Calculated properties

When neutral tellurium on the lead site (next to 3 Se and 3 Te) in Pb₄SSeTe₂ (R3̄m, no. 166) (32 atoms per supercell) is calculated with B1WC, the computed largest Eg near the Fermi energy is 0.888 eV and the computed electronic gap between occupied and empty levels is 0.888 eV. We ran HSE12s on SrCaSn (P31m, no. 157) and found that its computed largest Eg near the Fermi energy is 0.263 eV and its computed electronic gap between occupied and empty levels is 0.263 eV. We ran HSE06 on Ir substituting for W in triclinic CuWO4 (P-1) (1 in 4) (remark: not the ground state; doubtful) and found that its computed largest Eg near the Fermi energy is 1.763 eV, its computed electronic gap between occupied and empty levels is 1.763 eV, its M_tot per cell is 3 μ_B and its largest local spin magnetic moment μ_spin is 0.775 μ_B. In experiments on undoped CuWO4 (triclinic, wolframite-related, P-1), the band gap is 2.3 eV (300 K, optical absorption). When a sheet of TiS3 is calculated with HSE12s, the computed largest Eg near the Fermi energy is 1.132 eV and the computed electronic gap between occupied and empty levels is 1.132 eV.